Simulation summary

chalcopyrite AgGaSe2, geometry optimized with r2SCAN; r2SCANh; calculated least direct gap: 1.41 eV; vs experiment: band gap = 1.83 eV
RbPSe6 (space group Pca21); GGA-PBEsol; lattice constant a: 11.863 Å; lattice constant b: 6.780 Å; lattice constant c: 11.202 Å; vs experiment: a = 11.776, b = 6.858, c = 11.46 Å (293 K, diffraction, on the paper's own axes)